First-principles data

r²SCAN on r²SCAN+rVV10 geometries gives intact adsorbed Ta(NMe2)5 on bare NiSi(010), in the setting Pnma, whose b is the shortest axis (coverage 0.44 per nm²) (remark: the thin slab distorts; the surface is metastable, as it has a lower form; at best metastable, as a reacted form is lower) a work function with the adsorbate of 3.02 eV.
ωB97M-V/SMD//B3LYP-D4 gives the first transition state in the aqueous oxidation of the Si-Si bond of SiH2F-SiH3 (a cluster model of silicon) by peracetic acid with HF (3 further explicit waters, etchant at 1 mol/L, its parts already together, multistep oxidation; at this point: Si-O forms and H transfer) a Si-Si Wiberg bond order (bond to the leaving group) of 0.95, an intrinsic atomic orbital charge on the central Si of 0.90 e, an intrinsic atomic orbital charge on the leaving Si of 0.33 e and a Si-O Wiberg bond order (forming bond) of 0.27.
DFT (r2SCAN) predicts that the silicon vacancy on the silicon-terminated (101) face of MoSi2 (C11b) (unreconstructed surface, lowest-energy termination) (remark: not checked against measurements; this ideal face wouldn't be stable in equilibrium) has a Vineyard attempt frequency (along [010]) of 35 THz and a magnitude of the saddle's imaginary frequency (along [010]) of 3.7 THz.
ωB97M-V//ωB97X-D3(BJ) predicts that the gas-phase dissociative ionization e⁻ + PH(NEt2)2 → P(NEt2)2 + H⁺ + 2 e⁻ (remark: not checked against measurements) has a thermochemical threshold energy at 0 K of 16.65 eV.
DFT (r2SCAN) predicts that an O atom (bonded to 1 Ga and 2 Zn; 3.58 Å from the defect) at an O vacancy holding one H (charge +1; as H on metal; the missing O was bonded to 1 Ga and 2 Zn; nearest metals Zn at 1.7 Å, Zn at 1.8 Å, Ga at 2.9 Å, Zn at 3.0 Å and Zn at 3.5 Å) in amorphous Ga-Zn mixed oxide with a molar Ga-to-Zn ratio of 1:5 (remark: such values missed their lab check; a learned potential made the glass) has a quadrupole coupling C_Q of ¹⁷O of 4.76 MHz and a field-gradient asymmetry η of 0.35.
PBE0-D3(BJ)/SMD//B3LYP-D4 with 12 explicit outer waters gives the complexation equilibrium [Mn(C6H4O2)(H2O)4](aq) + C6H4O2²⁻(aq) ⇌ [Mn(C6H4O2)2(H2O)]²⁻(aq) + 3 H2O (ligand, in any protonation state: catecholate) (remark: the same calculation in ωB97M-V/SMD missed its lab check; the method's mean absolute error on like measurements is 3.3 log units) a log10 of the binding constant at 25 °C of 8.6.
DFT (r2SCAN) predicts that Ru (Fm-3m, cubic) (sheared along [100] on (001), cell otherwise free to relax) (remark: past the first instability in r2SCAN) has a strain energy (at 7% shear strain) of 52.8 meV/atom, a strain energy (at 10.5% shear strain) of 116.5 meV/atom, a strain energy (at 14% shear strain) of 199.6 meV/atom, a strain energy (at 17.5% shear strain) of 297.5 meV/atom, a strain energy (at 21% shear strain) of 404.3 meV/atom and a strain energy (at 21.9% shear strain) of 432.0 meV/atom.
ωB97M-V/SMD//B3LYP-D4 predicts that hydrolysis of the Si–N bond in the silicon nitride cluster model SiF3-N(SiH3)2 by water in aqueous solution (in neat water with 4 additional explicit waters, associative route) (remark: this method missed its lab check; ωB97M-V's Si-N barriers are far below those from measured etch rates) has a Gibbs energy barrier at 25 °C (largest rise from the reactants or any minimum reached first) of 31.8 kJ/mol and a log10 of the Eyring rate per bond in s⁻¹ (25 °C, in pure water) of 7.2.
r²SCAN with HSE06 band edges + a polaron self-interaction correction gives Ba substituting for Al in ordered Ga0.875Al0.125As (F-43m, cubic) (alloy with ordered site occupancies) (remark: spin-orbit coupling matters here, and is left out; may be too deep; a charge may not be stable; this method missed its lab check) a transition level above valence band (0/-1) of 0.80 eV and a transition level below conduction band (0/-1) of 0.68 eV.
rev-vdW-DF2 gives the band of the bend of NH bonded to two Si (mixed with the antisymmetric Si-N stretch of NH bonded to two Si; the higher in wavenumber of 2 such; 2 modes per cell) at the reacting site after the step Mo(CO)6 → Mo(CO)5* + CO on β-Si3N4(0001) with 6.0 NH2 and 6.0 NH per nm² (1.5 nm² cell) (remark: such values missed their lab check in r2SCAN+rVV10; the product may have lower forms) a harmonic wavenumber (intensity-weighted mean) of 1149 cm-1.
hybrid DFT (HSE06) gives Mn substituting for Al in AlN (total magnetization (μB): 2 for q = +2, 3 for q = +1) (remark: such values missed their lab check) an emission width at 0 K (electron capture at charge +2) of 0.64 eV.
r²SCAN on HSE06 geometries gives a pair made of Ga substituting for Zr and Si substituting for Zr in monoclinic ZrO2 (charge 0, spin 1/2, about C1 symmetry, nucleus: Ga with 6 O at 1.92 to 2.10 Å, part of the defect, 4.93 Å from the atom with the most spin) (remark: a lower, rearranged state exists; the isotropic part lacks core polarization; in a test radical the isotropic part was over 25% off the all-electron value) an isotropic ⁶⁹Ga hyperfine coupling a of 0.85 MHz and an axial ⁶⁹Ga hyperfine coupling b (A∥ = a + 2b) of 0.24 MHz.
hybrid DFT (HSE06) gives interstitial P diffusion in Si2N2O (Cmc21, orthorhombic) (path: the lowest for long-range travel along one line, charge +1) (remark: not checked against measurements) a migration barrier of 0.97 eV, a migration volume (positive if pressure raises the barrier) of -1.4 Å³, a slope of the migration barrier with tensile biaxial strain in the (001) plane of 16 meV/% and a slope of the migration barrier with tensile strain under uniaxial stress along [100] of 21 meV/%.
PBEsol on rescaled r²SCAN geometries gives sulfur trapped by the titanium vacancy in Ti2N (P42/mnm, tetragonal) (S coordinated by 5 Ti and 4 N) (remark: not checked against measurements; the lowest interstitial has a host atom off its site, which may take a high barrier to reach; in the undisturbed crystal it would dissolve less, bind to vacancies more strongly and perhaps move faster) a binding energy of interstitial S to the vacancy (positive if they attract, without zero-point energy) of 1.43 eV and a binding energy of interstitial S to the vacancy (positive if they attract, with zero-point energy from r2SCAN) of 1.45 eV.
optB86b-vdW on r²SCAN geometries predicts that IrSi (Pnma, orthorhombic) has a formation energy of -0.7 eV per atom. In experiments on it, the formation enthalpy is -128.8 kJ/mol (powder, high-temperature direct synthesis calorimetry).
DFT (PBEsol) gives the band of the O-H stretch of OH bonded to Hf (the 3rd highest in wavenumber of 3 such; one mode per cell) at the reacting site before the step Hf-O-H* + ZnEt2 → Hf-O-ZnEt* + C2H6 (earlier: HfCl4 binds at O-H and loses Cl as HCl, then H2O replaces the grafted group's Cl with OH, releasing HCl (three times)) on (101) surface of α-cristobalite SiO2 with 4.9 Q³ silanols/nm² (1.6 nm² supercell) (remark: not checked against measurements; rough, from few k-points) an infrared intensity (per cell, summed over both in-plane directions) of 51 km/mol.
r²SCAN on HSE06 geometries gives Ta on Ga's site in β-Ga2O3 (C2/m) (charge +1, spin 1/2, on the Ga site with 6 O at a mean 2.00 Å, about Cs symmetry, nucleus: O with 4 Ga at 1.87 to 2.09 Å, 3.66 Å from the atom with the most spin, mean of 2 alike) (remark: sensitive to the k-mesh; in a test radical the isotropic part was over 25% off the all-electron value) an isotropic ¹⁷O hyperfine coupling a of -10.7 MHz and an axial ¹⁷O hyperfine coupling b (A∥ = a + 2b) of -0.67 MHz.
DFT (r2SCAN) predicts that the 12 O atoms (those within 4 Å of the defect) at an O vacancy (charge 0; the missing O was bonded to 2 In, 1 Ga and 1 Zn; nearest metals Zn at 1.7 Å, Ga at 2.0 Å, In at 2.4 Å, In at 2.6 Å and Ga at 3.2 Å) in amorphous multicomponent oxide with In, Ga and Zn cations in a mole ratio of 4:1:1 (remark: not checked against measurements; a learned potential made the glass) has a mean initial-state O 1s binding-energy shift (relative to the same atoms without the defect) of 0.01 eV.
r²SCAN with semicore states gives an O atom (bonded to 2 Ga and 1 Zn at 1.85 to 1.88 Å) (the lower in coupling of 2 such) in amorphous Ga-Zn mixed oxide with a molar Ga-to-Zn ratio of 2:1 (defect-free, melt-quenched sample 8) (remark: such values missed their lab check; a learned potential made the glass) a quadrupole coupling C_Q of ¹⁷O of 4.56 MHz.
r²SCAN+rVV10 predicts that a shorted capacitor of wurtzite Ga0.67Sc0.33N (0001) between Si-ended CoSi2(111) electrodes (8 cation planes thick, ordered alloy with zigzag chains of the rarer cation, fluorite-type CoSi2 strained to fit the film, abrupt single-domain model, at the interface that the polarization points toward) (remark: not checked against measurements) has a distance from the film's outermost cations to the electrode's first plane of 2.29 Å, a buckling of the electrode's first plane of 0.17 Å, a Bader charge of the nearer half of the electrode of -2.49 e/nm², a mean Bader charge of the film's outermost N of -1.64 e and a greatest height of the film's N beyond its outermost cations of -0.59 Å.
DFT (r2SCAN) predicts that a pair made of N substituting for O and a vacant O site in rhombohedral LaAlO3 (ground-state configuration in each charge state) (remark: rough, as the host's stress is far from linear; the supercell may bias an open shell's anisotropy; not checked against measurements) has a slope of the formation energy with tensile biaxial strain in the (001) plane (charge 0) of -15 meV/%, a slope of the formation energy with tensile strain under uniaxial stress along [100] (charge 0, minimum over orientations) of -58 meV/% and a slope of the formation energy with tensile strain under uniaxial stress along [100] (charge 0, maximum over orientations) of 41 meV/%.
PBEsol ΔSCF on HSE06 geometries predicts that an O atom (bonded to 2 Si at 1.66 to 1.67 Å and 1 La at 2.71 Å; 2.5 Å from the defect's centre; at the SiO2/HfO2 interface nearest the channel's upper face) at an O vacancy with added F (charge +1; at the SiO2/HfO2 interface nearest the channel's upper face) in a stack of La-doped HfO2/SiO2/Si(001) (remark: atoms' shifts narrowly missed their lab check; one small model of the interface; a final state kept from drawing electrons into an empty level) has a core-level O 1s binding-energy shift (relative to the mean line inside the amorphous SiO2 on the channel's upper face without the defect) of 0.87 eV, an initial-state part of the O 1s shift (relative to the mean line inside the amorphous SiO2 on the channel's upper face without the defect) of 1.06 eV and a final-state (screening) part of the O 1s shift (relative to the mean line inside the amorphous SiO2 on the channel's upper face without the defect) of -0.19 eV.
rev-vdW-DF2 predicts that an ordered monolayer of the alcohol C10H5F17O (R-OH → RO* + ½ H2, R = 1H,1H,2H,2H-perfluorodecyl) on bare Cu(111) surface (molecules packed at 3.04 per nm², 1 to a cell) has a number of gauche bonds in the tails of 0 per cell, a mean number of bonds to the surface of 3 per molecule and a mean bond length from the molecule's O to the surface's Cu of 2.04 Å.
DFT (r2SCAN) gives Fe on Al's site at the Al core of the 30° Shockley partial in AlAs (F-43m) (Burgers vector 1/6⟨112⟩, line along ⟨110⟩, glide plane (111), core structure: glide set, with its core atoms paired along the line, one defect per 16.1 Å of line) (remark: not checked against measurements) a transition level above the bulk valence band (0/-1, in the bulk) of 0.98 eV.